DFT-PBEsol gives B4AsN3 (P-43m) a theoretical E_gap of 0.41 eV.
B3LYP gives zinc-blende AlP a theoretical E_gap of 3.09 eV. When AlP (F-43m) is measured, the band gap is 2.5 eV (4 K, excitonic edge of the indirect gap).
DFT-PBEsol predicts that zinc-blende CdSe (F-43m) (at 3 GPa) has a theoretical E_gap of 0.58 eV. Experimentally, CdSe (sphalerite, F-43m) at ambient pressure has a band gap of 1.7 eV (300 K, direct).
GLLB-SC gives rhombohedral AlF3 a theoretical E_gap of 13.52 eV. As measured, it has a band gap of 11.0 eV (approximate value).
HSE06@PBE predicts that zinc-blende InP (F-43m, no. 216) (+1.5% isotropic strain within the (001) plane) has a theoretical E_gap of 1.15 eV. Measurements on unstrained InP (zincblende, F-43m) find a band gap of 1.34 eV (298 K, direct).
GW (G0W0 from PBE) gives rock-salt SrSe (Fm-3m) (+1.5% biaxial strain in the (001) plane) a theoretical E_gap of 3.51 eV. Measurements on unstrained SrSe (NaCl type, Fm-3m) find an optical gap of 3.73 eV (300 K, absorption edge).
PBE0@PBE gives antifluorite Na2Se (Fm-3m, no. 225) a theoretical E_gap of 3.62 eV.
HSE06@PBE predicts that cubic NaZnF3 has a theoretical E_gap of 5.71 eV.
GLLB-SC predicts that 6H-SiC (P63mc) (+0.8% uniaxial strain along [0001]) has a theoretical E_gap of 3.32 eV. In experiments on unstrained SiC (6H, P63mc), the band gap is 3.0 eV (UV-Vis-NIR transmission).
GW (G0W0 from PBE) gives rutile SnO2 (P42/mnm) (at 8 GPa) a theoretical E_gap of 2.79 eV. Experiment gives SnO2 (P42/mnm) at ambient pressure a band gap of 3.6 eV (300 K, optical).
HSE06@PBE gives HfSiC2 (P3m1) (at 2 GPa) a theoretical E_gap of 1.93 eV.
rSCAN predicts that Hf2Ga (I4/mcm, no. 140) has a theoretical E_gap of 0.00 eV. As measured, it has a band gap of 0 eV (C16 (Al2Cu type), a metal, no gap).
HSE06@PBE predicts that GaAl2P2As (I-4m2, no. 119) has a theoretical E_gap of 2.20 eV.
r2SCAN+D3(BJ) gives Ca4S3O (Pm-3m, no. 221) a theoretical E_gap of 2.66 eV.
HSE06@PBE gives Cs2TeI6 (Fm-3m) (+2.4% biaxial strain in the (001) plane, other dimensions held) a theoretical E_gap of 1.85 eV. Measurements on unstrained Cs2TeI6 (Fm-3m) find an optical gap of 1.59 eV (UV-vis reflectance).
DFT-PBEsol predicts that B2 MgAg (ε_biax = +4.5% in the (001) plane, all other strains zero) has a theoretical E_gap of 0.00 eV. Experimentally, unstrained MgAg (Pm-3m) has a band gap of 0 eV (metallic, no gap).
PBE+SOC predicts that HgF2 (Fm-3m) (at 3 GPa) has a theoretical E_gap of 0.54 eV.
HSE06@PBE predicts that rock-salt MgSe (Fm-3m) has a theoretical E_gap of 2.73 eV. Experiment gives MgSe (zinc blende, F-43m) a band gap of 4.05 eV (300 K).
DFT (LDA) gives tetragonal BaMoO4 (under 3 GPa pressure) a theoretical E_gap of 4.14 eV. As measured, BaMoO4 (scheelite, I41/a) at ambient pressure has an optical gap of 4.5 eV (powder, ball-milled 5 h at 500 rpm, crystallite size 24 nm, UV-Vis absorption).
DFT-HSE06 gives Cs2AgBiBr6 double perovskite a theoretical E_gap of 2.14 eV. When it is measured, the band gap is 1.95 eV (double perovskite, single crystal, indirect).
DFT-HSE06 gives Be2C (Fm-3m) (+0.8% uniaxial strain along [111]) a theoretical E_gap of 1.91 eV.
DFT-r2SCAN gives SiGe (Pmma) (-1.5% biaxial strain in the (001) plane) a theoretical E_gap of 0.39 eV. Experiment gives Si0.5Ge0.5 (alloy, amorphous) an optical gap of 1.45 eV (film, hydrogenated a-Si,Ge:H, about 50 at.% Ge, glow discharge, Tauc plot).
GLLB-SC predicts that NaCl-type CaSe has a theoretical E_gap of 3.97 eV. Experiment gives CaSe (Fm-3m) a band gap of 3.85 eV.
DFT-r2SCAN predicts that Hf2Ir (I4/mcm, no. 140) has a theoretical E_gap of 0.00 eV.
PBE+D2 predicts that Mg3Sb2 (P-3m1) (+3% biaxial strain in the (0001) plane, other dimensions held) has a theoretical E_gap of 0.00 eV. Experiment gives unstrained Mg3Sb2 (P-3m1) a band gap of 0.82 eV (0 K).
DFT-PBEsol predicts that HfZrNb2N4 (P-6m2, no. 187) has a theoretical E_gap of 0.00 eV.
WC predicts that YRh2 (Fd-3m) has a theoretical E_gap of 0.00 eV.
HSE06+D3(BJ) gives AuZnAs (F-43m, no. 216) a theoretical E_gap of 0.00 eV.
PBE+rVV10L gives InAl2N3 (P3m1, no. 156) (-3% isotropic strain within the (0001) plane) a theoretical E_gap of 0.97 eV.
DFT-HSE06 predicts that half-Heusler TiPtSn has a theoretical E_gap of 1.48 eV.
DFT-PBEsol predicts that ScInN2 (P3m1, no. 156) (+3.6% isotropic strain within the (0001) plane) has a theoretical E_gap of 0.54 eV.
DFT-HSE06 gives NaTaP2 (R-3m) a theoretical E_gap of 0.00 eV.